DFT results

Compound  Symmetry  Case  Functional  Remark  Result  expt.
Fe2CoGe  #216  -  r2SCAN+rVV10  -  N(E) within ~0.4 eV of EF 0.621 states/eV per atom; spin polarization P close to the Fermi level -32.95 %; largest local magnetic moment (spin contribution) 2.851 μ_B  -
LuRhSn(10-10) surface  #189  19.5-Å-thick slab  HSE06  -  N(E) within ~0.2 eV of EF 0.475 states/eV per atom  -
CsRbCaCl4  -  (100)-oriented slab, ~8 Å thick, outermost Ca replaced by Ba  PBEsol  -  nearest-neighbor distance averaged over all atoms 2.943 Å; vertical distance between the top and bottom atoms 8.608 Å; separation between a replacement atom and the closest atom in the rest of the thin film 2.930 Å  -
V4Mo  R-3m  -  HSE06  -  theoretical band gap Eg 0.00 eV  -
NbCl4  #12  -  LDA  -  volume per atom 21.3 Å3/atom  volume = 24.57 Å³/atom (diffraction)
Y2SbTe  #166  -  r2SCAN  -  a-axis length 4.377 Å; lattice constant c 21.48 Å  -
Ti6IrCu  #200  -  PBEsol+DMFT  -  theoretical band gap Eg 0.00 eV  -
NaRa2O6At  #225  -  HSE06  -  theoretical widest gap in the density of states around EF 3.098 eV; theoretical energy gap between occupied and unoccupied states 2.552 eV  -
Li2RuBr6  #162  freestanding sheet, 1 ML  HSE06+D3(BJ)  doubtful: the cells may be in different spin or electronic states, so their differences needn't come from the stated change  conduction band minimum below the vacuum level 5.98 eV  -
YPdZnGe2  #119  copper substituting for palladium, on 1 of 5 sublattice sites  r2SCAN  -  substitution energy 1.04 eV  -
Cu2ZnSnSSe3  #1  phosphorus substituting for sulfur, on 1 of 4 sublattice sites  r2SCAN+D3(BJ)-ATM  -  substitution energy 1.23 eV  -
WSSe  #51  freestanding sheet, thickness of 4 layers  HSE06+D3(BJ)  -  ionization potential (IP) 5.34 eV  -
ordered Ga0.4Al0.6P0.5Sb0.5  #8  arsenic substituting for phosphorus (site 4 of 5), doped with 10% arsenic  HSE12s  doubtful: the cell isn't fully relaxed  theoretical widest gap in the density of states around EF 0.649 eV; theoretical energy gap between occupied and unoccupied states 0.649 eV  -
L12 VPd3  -  strontium substituting for vanadium, on 1 of 8 sublattice sites  HSEsol  -  N(E) within ~0.4 eV of EF 0.594 states/eV per atom; spin polarization P close to the Fermi level 45.32 %; M_tot per cell 11.53 μ_B; largest local magnetic moment (spin contribution) 2.103 μ_B  -
Mg3TiCo2Rh2  #115  -  optB88-vdW  -  N(E) within ~0.4 eV of EF 0.804 states/eV per atom  -
BaZrAs2O8  P-3  Sb substituting for As, 1 in 6  r2SCAN  -  a-axis length 5.406 Å; lattice constant c 7.641 Å; average distance from the impurity site to the 4 nearest atoms 1.868 Å; change in average atomic volume 2.804 %  -
Sc3Zr(11-20) surface  #187  9.8-Å-thick slab  LDA  doubtful: it includes the strain energy of another functional's geometry  surface energy γ 1.51 J/m^2  -
pseudobrookite-type MgTi2O5  -  silicon substituting for oxygen (next to 2 Mg and 2 Ti), on 1 of 30 sublattice sites  mBEEF  doubtful: it includes the strain energy of another functional's geometry  substitution energy 10.97 eV  -
Pd13Te3  Fd-3m  -  optB88-vdW  -  N(E) within ~0.4 eV of EF 0.621 states/eV per atom  -
La4AuBr5  #12  -  HSE06  -  theoretical band gap Eg 0.00 eV  -
Li2PtAl  F-43m  -  PBEsol  doubtful  N(E) within ~0.4 eV of EF 0.347 states/eV per atom  -
Hg2Zn4S5Se  #156  neutral zinc vacancy (site 2 of 4), 36-site supercell, all Δμ = 0 relative to the elemental phases  LDA  doubtful: it includes the strain energy of another functional's geometry  E_form 3.34 eV  -
Ni3Pd3AgBi  #38  -  PET-OMat-S (machine-learned potential)  -  modulus of rigidity (Hill average) 41.94 GPa; polycrystalline Young's modulus (Hill) 114.5 GPa; maximum phonon frequency at Γ (simulation cell) 210.8 cm^-1; mixing energy relative to Pd6AgBi and Ni6AgBi in the P4/mmm structure 27.59 meV atom⁻¹; polycrystalline Poisson's ratio ν (Hill average) 0.365; polycrystalline longitudinal sound velocity 4.190 km/s  -
ZrTa2WC4(11-20) surface  #160  6.3-Å-thick slab  HSE03  -  theoretical band gap Eg 0.00 eV  -
AuSn2  #15  -  r2SCAN  -  a-axis length 8.270 Å; b-axis lattice constant 7.993 Å; lattice constant c 5.369 Å; calculated density 10.08 g/cm³; nearest-neighbor distance averaged over all atoms 2.790 Å; conventional unit cell angle β 126.3 degrees  AuSn2 (Pbca): density = 10.168 g/cm³ (296.9 K, specific gravity of alloy at this composition)
ScInSe2  #160  -  r2SCAN  -  theoretical band gap Eg 0.20 eV  -
rhombohedral Mn5Al8  -  rhenium substituting for manganese (next to 6 Al and 6 Mn), on 1 of 10 sublattice sites  PBEsol  doubtful  N(E) within ~0.4 eV of EF 0.650 states/eV per atom; spin polarization P close to the Fermi level 1.04 %; M_tot per cell 0.117 μ_B; largest local magnetic moment (spin contribution) 1.236 μ_B  -
TaW2MoSe8  #187  neutral selenium vacancy (site 2 of 4), 36-site supercell, all Δμ = 0 relative to the elemental phases  HSE06  doubtful: it includes the strain energy of another functional's geometry  E_form 3.42 eV  -
SrAg2Zn(11-20) surface  #166  9.1-Å-thick slab  r2SCAN  -  workfunction 3.50 eV  -
ordered BaSe0.5Te0.5(11-20) surface  #166  19.0-Å-thick slab  vdW-DF3-opt2  -  conduction band minimum below the vacuum level 2.77 eV  -
CsCrVCl6  #149  -  HSE06  -  largest local magnetic moment (spin contribution) 2.921 μ_B  -
fct CoPt  -  beryllium substituting for platinum, on 1 of 16 sublattice sites  r2SCAN  -  a-axis length 2.654 Å; lattice constant c 3.750 Å; average distance from the impurity site to the 12 nearest atoms 2.598 Å; change in average atomic volume -1.032 %  -